Simulation summary

DFT-PBEsol run on CsAcSe2 in P63/mmc, (11-20)-plane biaxial strain: +1.6%, cell clamped out of plane finished: calculated band gap = 2.4 eV
GW (G0W0 from PBEsol) run on zinc aluminum selenide in I-4 finished: calculated band gap = 3.5 eV [experimental value: band gap = 3.52 eV (13 K, optical energy gap)]
WC run on In2GaN3 in Cmc21 (remark: doubtful: the gap is so narrow that the bands may be crossed or inverted) finished: calculated band gap = 0.1 eV
rMGGAC run on Hg3Se2Te in Imm2 finished: calculated band gap = 0.2 eV
DFT-r2SCAN run on RbNa2AgO2 in Pnnm finished: calculated band gap = 2.2 eV
DFT-HSE06 run on wurtzite cadmium selenide finished: calculated band gap = 1.6 eV [experimental value: band gap = 1.74 eV (α, 298 K)]
DFT (LDA) run on ZrHf2SSe5 in P3m1 finished: calculated band gap = 0.3 eV
evGW0@r2SCAN run on HgBe3S2Se2 in Pmm2 finished: calculated band gap = 2.7 eV
DFT-PBEsol run on Pb2Zn2SeSTe2 in Pm finished: calculated band gap = 0.8 eV
r2SCAN0 run on MgPbS2 in P63mc finished: calculated band gap = 3.1 eV
r2SCAN+rVV10 run on magnesium sulphate in Pmn21, using the CdSO4 cell parameters finished: calculated band gap = 5.5 eV
r2SCAN+D3(BJ) run on Cs2AuBr in P4/mmm, using the Cs2AuCl cell parameters finished: calculated band gap = 2.6 eV